Ta6CN5 in R32, no. 155 / WC / electronic density of states near the Fermi level (within about 0.4 eV): 0.320 states/eV per atom
La4AuGa in P4/mmm, no. 123 / r²SCAN+SOC / electronic density of states near the Fermi level (within about 0.2 eV): 1.132 states/eV per atom
LuHTeSe in Pm / LDA (remark: doubtful: the gap is so narrow that the bands may be inverted) / electron effective mass m*: 0.44 mₑ
Zr4GaN2S in P-6m2, no. 187 / AM05 / volume: 15.1 Å^3/atom
ScRhNiIn in F-43m, no. 216 / HSE / enthalpy of formation: -0.74 eV atom⁻¹
Sn4CGe3 in P-4m2, no. 115 / MS2 / theoretical Eg: 0.00 eV
VNi2Si3 in P-4m2, no. 115 / HSE / C33: 265.0 GPa / C44: 43.18 GPa / Hill-averaged Poisson ratio: 0.362 / polycrystalline P-wave velocity: 6.936 km/s / S-wave velocity of the polycrystalline material: 3.222 km/s / Debye temperature from elastic constants: 458.4 K
Rb2YGaBr6 in R-3, no. 148 / HSE (remark: doubtful) / orientationally averaged effective hole mass (harmonic average): 0.868 mₑ
Cd2MgHg2ZnS6 in Cm, -2% biaxial strain in the (001) plane / r²SCAN (remark: without LO-TO splitting) / highest optical phonon frequency at Γ: 369 cm⁻¹
GaIn2BAs4 in P3m1 / GGA-PBEsol / enthalpy of formation: 0.07 eV atom⁻¹
Li2In2Se3Te in C2 / GGA-PBEsol (remark: without LO-TO splitting) / highest optical phonon frequency at Γ: 346 cm⁻¹
Zn2GaPN4 in I-4, +1% biaxial strain in the (001) plane / HSE / volume: 10.7 Å^3/atom
MgRhZn in Amm2, no. 38 / rev-vdW-DF2 / electronic density of states near the Fermi level (within about 0.2 eV): 0.258 states/eV per atom
A15 V3Pt in Pm-3n, -0.75% uniaxial strain along [110] / HISS / volume: 13.4 Å^3/atom [experiment: unstrained V3Pt (Pm-3n): volume 13.89 Å³/atom (diffraction)]
Ti2BP in P63/mmc, no. 194 / HSE / volume: 13.2 Å^3/atom
Ta5Fe in P4/mmm, -1.2% biaxial strain in the (100) plane / HSEsol / theoretical Eg: 0.00 eV
Ag8B3C in Pm-3m, no. 221 / PET-OMAD-S (machine-learned potential) (remark: doubtful: the cell and its end members may not have kept one structure) / ΔE_mix vs. Fm-3m Ag2B and Fm-3m Ag2C: -7.503 meV per atom
La5Ga in Cmmm, no. 65 / HSE / theoretical Eg: 0.00 eV
Sc6In2O in Fm-3m / PET-OMAD-S (machine-learned potential) / Hill shear modulus: 46.57 GPa / Young's modulus (Voigt–Reuss–Hill average): 116.4 GPa / C11: 125.2 GPa / C12: 53.47 GPa / C44: 55.45 GPa / Hill-averaged Poisson ratio: 0.249
KMgRhCl6 in P312, no. 149, lattice parameters set to RbMgRhCl6 values / GGA-PBEsol (remark: without LO-TO splitting) / highest optical phonon frequency at Γ: 336 cm⁻¹
Cs3Li3P2 in R-3m, no. 166 / BLYP / enthalpy of formation: -0.54 eV atom⁻¹
Ra2LaPO6 in Fm-3m, no. 225 / optB88-vdW / enthalpy of formation: -2.95 eV atom⁻¹
TiPtSi in F-43m, no. 216, under 8 GPa pressure / GGA-PBEsol / minimum optical phonon frequency ω_min at the Γ point (imaginary modes negative): 279.2 cm⁻¹ / lattice thermal conductivity (κxx + κyy + κzz)/3 at 300 K: 42.66 W/(m·K) / Tr(κL)/3 at 300 K with zero isotopic mass variance: 44.87 W/(m·K)
Sr6SiGeO2 in Imm2, at 0.5 GPa / r²SCAN / theoretical minimum direct band gap: 0.407 eV